Compound	Symmetry	System	Theory	Remark	Result	observed
CsAgO	No. 139	at a pressure of 6 GPa	MACE-MPA-0 (machine-learned potential)	-	volume 23.7 Å³ per atom	CsAgO (I4/mmm) at ambient pressure: volume = 26.96 Å³/atom (diffraction)
Ba3GdRhO6	R-3c	-	PBE+U	-	largest spin moment on one atom 6.840 μB	-
In3Al2GaS6	-	two-dimensional (2D) nanosheet	PBEsol	doubtful	ionization potential 6.72 eV	-
TaGe	F-43m	-	LAK	-	density of states within about 0.2 eV of the Fermi level 0.681 states/eV per atom; mean Fermi velocity 4.307 10⁵ m/s	-
ordered Ti0.25Hf0.75O2	No. 65	-	PET-MAD-S 1.6 (machine-learned potential)	-	volume 12.0 Å³ per atom	-
ordered W0.75Mo0.25O3	No. 25	uniaxially strained by +2.4% along [010], zero transverse strain	PBEsol	doubtful: the gap is so narrow that the bands may be crossed or inverted	calculated band gap 0.14 eV	-
rock-salt terbium monoarsenide	-	(001) in-plane biaxial strain of -2.25%	PBEsol	-	density 8.486 g/cm³; mean distance to the nearest neighbour 2.815 Å; shortest distance from Tb to its first shell of neighbours 2.815 Å; longest distance from Tb to its first shell of neighbours 2.888 Å; strain normal to the (001) plane 0.307 %	-
FePtAs	No. 189	in the FePtP lattice	PBE	-	mean distance to the nearest neighbour 2.405 Å; mean distance from the As site to its first shell of neighbours 2.426 Å	-
BaCd2S3	No. 65	at a pressure of 2 GPa	PBEsol	-	volume 25.8 Å³ per atom	-
BaZrNi10	No. 191	(0001) in-plane biaxial strain of +1%	PBE	-	volume 14.1 Å³ per atom	-
TaTiCo6	No. 187	-	r2SCAN	-	energy of formation -0.06 eV per atom	-
TaVO5	No. 8	-	AM05	-	calculated smallest direct gap 1.716 eV	-